CaWF6 in R-3 was studied in r2SCAN+U, where its linear pressure coefficient of Eg equals 89.3 meV/GPa, its theoretical volume deformation potential of the band gap aV equals -0.27 eV, its theoretical dE_g^dir/d ln V equals -0.16 eV, its relative change in magnetic moment per unit volumetric strain, (dM/M)/(dV/V) equals 0.00 and its bulk modulus under hydrostatic loading equals 3.0 GPa.
Within r2SCAN+U, VMoF6 in Fm-3m is found to have a linear pressure coefficient of Eg of -14.0 meV/GPa, a theoretical volume deformation potential of the band gap aV of 1.51 eV, a theoretical dE_g^dir/d ln V of 0.73 eV, a relative change in magnetic moment per unit volumetric strain, (dM/M)/(dV/V) of 0.15 and a bulk modulus under hydrostatic loading of 108 GPa.
Within r²SCAN, BaAg2Hg2O4 in P4/nbm is found to have a linear pressure coefficient of Eg of -90.8 meV/GPa, a theoretical volume deformation potential of the band gap aV of 5.12 eV, a theoretical dE_g^dir/d ln V of 4.15 eV and a bulk modulus under hydrostatic loading of 56.4 GPa.
Co3(SeO3)3·H2O in P-1 was studied in r2SCAN+U, where its linear pressure coefficient of Eg equals -40.8 meV/GPa, its theoretical volume deformation potential of the band gap aV equals 1.56 eV, its theoretical dE_g^dir/d ln V equals 1.31 eV, its relative change in magnetic moment per unit volumetric strain, (dM/M)/(dV/V) equals 0.02 and its bulk modulus under hydrostatic loading equals 38.3 GPa.
ZnIn2SnF6 in R-3 was studied in r²SCAN, where its linear pressure coefficient of Eg equals -69.1 meV/GPa, its theoretical volume deformation potential of the band gap aV equals 3.27 eV, its theoretical dE_g^dir/d ln V equals 2.67 eV and its bulk modulus under hydrostatic loading equals 47.3 GPa.
Sr2AuAs in R-3m was studied in r2SCAN+rVV10, where its linear pressure coefficient of Eg equals -113 meV/GPa, its theoretical volume deformation potential of the band gap aV equals 3.52 eV, its theoretical dE_g^dir/d ln V equals -0.88 eV and its bulk modulus under hydrostatic loading equals 31.1 GPa.
CaGe(BO3)2 in R-3 was studied in r²SCAN, where its linear pressure coefficient of Eg equals 37.7 meV/GPa, its theoretical volume deformation potential of the band gap aV equals -5.04 eV, its theoretical dE_g^dir/d ln V equals -8.35 eV and its bulk modulus under hydrostatic loading equals 134 GPa.
Within r2SCAN+U+rVV10, FeVCl6 in C2/c is found to have a linear pressure coefficient of Eg of -55.3 meV/GPa, a theoretical volume deformation potential of the band gap aV of 0.96 eV, a theoretical dE_g^dir/d ln V of 0.91 eV, a relative change in magnetic moment per unit volumetric strain, (dM/M)/(dV/V) of 0.07 and a bulk modulus under hydrostatic loading of 17.3 GPa.
Within r²SCAN, TCP (Ca3(PO4)2) in Amm2 is found to have a linear pressure coefficient of Eg of 46.8 meV/GPa, a theoretical volume deformation potential of the band gap aV of -4.05 eV, a theoretical dE_g^dir/d ln V of -4.19 eV and a bulk modulus under hydrostatic loading of 86.7 GPa. As measured, Ca3(PO4)2 (R-3m) has a bulk modulus of 100.2 GPa (powder, 300 K, synchrotron XRD in diamond-anvil cell to 40 GPa).
Within r2SCAN+U+rVV10, CoBr2·6H2O in C2/m is found to have a linear pressure coefficient of Eg of 13.8 meV/GPa, a theoretical volume deformation potential of the band gap aV of -0.29 eV, a theoretical dE_g^dir/d ln V of -0.29 eV, a relative change in magnetic moment per unit volumetric strain, (dM/M)/(dV/V) of 0.00 and a bulk modulus under hydrostatic loading of 20.8 GPa.
Ba2LaCu2NbO8 in I4/mcm was studied in r²SCAN, where its linear pressure coefficient of Eg equals 4.5 meV/GPa, its theoretical volume deformation potential of the band gap aV equals -0.59 eV, its theoretical dE_g^dir/d ln V equals 0.43 eV, its relative change in magnetic moment per unit volumetric strain, (dM/M)/(dV/V) equals 0.12 and its bulk modulus under hydrostatic loading equals 130 GPa.
Within r²SCAN, SrMgCr2O8 in P-3m1 is found to have a linear pressure coefficient of Eg of 4.0 meV/GPa, a theoretical volume deformation potential of the band gap aV of -0.27 eV, a theoretical dE_g^dir/d ln V of -0.27 eV and a bulk modulus under hydrostatic loading of 68.2 GPa.
CaZnSi2O6 in C2/c was studied in r²SCAN, where its linear pressure coefficient of Eg equals 30.1 meV/GPa, its theoretical volume deformation potential of the band gap aV equals -2.46 eV, its theoretical dE_g^dir/d ln V equals -4.91 eV and its bulk modulus under hydrostatic loading equals 81.5 GPa. As measured, CaZnSi2O6 (C2/c) has a bulk modulus of 109.6 GPa (single crystal, high-pressure single-crystal X-ray diffraction).
ZrGeF6 in Fm-3m was studied in r²SCAN, where its linear pressure coefficient of Eg equals -124 meV/GPa, its theoretical volume deformation potential of the band gap aV equals 7.95 eV, its theoretical dE_g^dir/d ln V equals 7.95 eV and its bulk modulus under hydrostatic loading equals 64.0 GPa.
Bi2Mo3O12 in C2/c was studied in r²SCAN, where its linear pressure coefficient of Eg equals -101 meV/GPa, its theoretical volume deformation potential of the band gap aV equals 4.54 eV, its theoretical dE_g^dir/d ln V equals 3.49 eV and its bulk modulus under hydrostatic loading equals 45.0 GPa.
Within r2SCAN+rVV10, Rb6OBr4 in R-3c is found to have a linear pressure coefficient of Eg of 125 meV/GPa, a theoretical volume deformation potential of the band gap aV of -1.85 eV, a theoretical dE_g^dir/d ln V of -1.85 eV and a bulk modulus under hydrostatic loading of 14.8 GPa.